DFT results

* BiAs3Se2Te4 (Imm2), on the lattice of BiP3Se2Te4: PBEsol electronic density of states near the Fermi level (within about 0.2 eV) 0.498 states/eV per atom
* Ag$_{6}$InSn (Pmm2), (100) biaxial strain, ε = +1.5%: r²SCAN+D3(BJ)+SOC electronic density of states near the Fermi level (within about 0.2 eV) 0.282 states/eV per atom, energy relative to the unstrained structure 3.607 meV per atom, direction-averaged in-plane stress σ$_{ip}$ (positive for tension) 1.913 GPa
* rock salt ZrN: PBE electronic density of states near the Fermi level (within about 0.2 eV) 0.337 states/eV per atom, average Fermi velocity 10.10 10⁵ m/s, Hill-averaged shear modulus G$_{H}$ 147.0 GPa, aggregate Young's modulus Y (VRH) 368.8 GPa, elastic stiffness c11 529.0 GPa, elastic stiffness c12 111.2 GPa [lab value: shear modulus 159 GPa (NaCl type), Young's modulus 510 GPa (fcc), C11 471 GPa (295 K, neutron scattering), C12 88 GPa (rock salt)]
* In4AlPSb4 (P4mm): LDA electronic density of states near the Fermi level (within about 0.2 eV) 0.444 states/eV per atom
* SrAl$_{2}$Si$_{2}$ (P$\bar{3}$m1), external pressure of 3 GPa: AM05 electronic density of states near the Fermi level (within about 0.2 eV) 0.152 states/eV per atom
* CeMo2CSi2 (P4/mmm): PBE (remark: doubtful) electronic density of states near the Fermi level (within about 0.2 eV) 0.806 states/eV per atom
* antiperovskite Sc$_{3}$InN: PBEsol electronic density of states near the Fermi level (within about 0.2 eV) 0.462 states/eV per atom
* CoNi$_{6}$Cu (P4/mmm): PBE electronic density of states near the Fermi level (within about 0.2 eV) 1.149 states/eV per atom, spin polarisation of the electronic states near the Fermi level -70.79 %, highest spin magnetic moment among all atomic sites 1.771 Bohr magnetons
* BiSb (F$\bar{4}$3m): PBEsol electronic density of states near the Fermi level (within about 0.2 eV) 0.511 states/eV per atom, energy relative to the R3m phase 331.4 meV per atom
* HfZrVN3 (P3m1), +2.25% shear strain between [11-20] and [0001]: PBEsol (remark: doubtful) electronic density of states near the Fermi level (within about 0.2 eV) 0.501 states/eV per atom
* Ge$_{2}$InSbTe$_{5}$ (P3m1), +0.8% uniaxial deformation along [1$\bar{1}$00]: r²SCAN+rVV10 electronic density of states near the Fermi level (within about 0.2 eV) 0.273 states/eV per atom, energy relative to the unstrained structure 0.265 meV per atom, uniaxial stress (tension positive) 0.410 GPa
* Fe$_{3}$PtNi$_{3}$ (R3m), (0001) biaxial strain, ε = +1.2%: PBE electronic density of states near the Fermi level (within about 0.2 eV) 1.015 states/eV per atom, spin polarisation of the electronic states near the Fermi level -66.55 %, highest spin magnetic moment among all atomic sites 2.797 Bohr magnetons, direction-averaged in-plane stress σ$_{ip}$ (positive for tension) 3.872 GPa